BaNaKH4 (space group I4mm, No. 107)
functional: HSE
calculated band gap: 4.18 eV

Hg2Au2LaRb (space group P-3m1, No. 164)
functional: r²SCAN
calculated band gap: 0.00 eV

γ-Sr2GeSe4
functional: r²SCAN
calculated band gap: 2.18 eV
lab value: band gap = 2.0 eV (optical)

MgLiH3 (space group R3, No. 146)
functional: r²SCAN
calculated band gap: 3.91 eV

AgHg2NbF6 (space group P-31m)
functional: vdW-DF3-opt2
calculated band gap: 0.00 eV

Pd2RhTh (space group Cmcm, No. 63)
functional: r²SCAN
calculated band gap: 0.00 eV

OsSc4Cl4 (space group C2/c, No. 15)
functional: r²SCAN
calculated band gap: 0.86 eV

GaSiP (space group Imm2)
functional: DD-r2SCANH with spin-orbit coupling
calculated band gap: 1.72 eV

Na2SO4·H2O (space group P21)
functional: HSE
calculated band gap: 6.43 eV

GeS2 (germanium disulphide) (space group P4_2/nmc, No. 137)
functional: HSE
calculated band gap: 2.27 eV
lab value: GeS2 (amorphous): optical gap = 3.07 eV (298 K, Tauc gap)

SiS4 (space group I-42d, No. 122)
functional: HSE
calculated band gap: 2.93 eV

CuBiSCl2 (space group Cmcm, No. 63)
functional: HSE
calculated band gap: 1.70 eV
lab value: optical gap = 1.25 eV (at an unstated temperature, by diffuse reflectance, on a polycrystalline sample)

TlRbO2 (space group R-3m, No. 166)
functional: HSE
calculated band gap: 2.08 eV

LaLiSe2 (space group I4_1/amd, No. 141)
functional: r2SCAN+rVV10
calculated band gap: 2.08 eV

AgBaLiSe2 (space group P3m1, No. 156)
functional: G0W0 with spin-orbit coupling
calculated band gap: 2.43 eV

MgIn2Se4 (space group Imma)
functional: r2SCAN+rVV10
calculated band gap: 0.63 eV

Cs3AsO4 (space group I-42m)
functional: HSE
calculated band gap: 4.79 eV

GaTl2LiF6 (space group Fm-3m, No. 225)
functional: HSE
calculated band gap: 5.36 eV

AuAc (space group Pm-3m, No. 221)
functional: r²SCAN
calculated band gap: 0.00 eV

PdK2S2 (space group Immm, No. 71)
functional: HSE
calculated band gap: 2.26 eV

KH2Cl3 (space group P2_1, No. 4)
functional: HSE
calculated band gap: 7.05 eV

TlSbS2 (thallium antimony disulfide) (space group R-3m, No. 166)
functional: HSE
calculated band gap: 0.44 eV
lab value: TlSbS2 (P-1): band gap = 1.56 eV (300 K, indirect, reflectivity)

MoRb3N3 (space group C2/m, No. 12)
functional: HSE
calculated band gap: 2.30 eV

SrGeO3 (strontium metagermanate) (space group Pm-3m, No. 221), start: r²SCAN
functional: GW (G₀W₀@r2SCAN)
calculated band gap: 2.59 eV
lab value: band gap = 2.7 eV (cubic perovskite)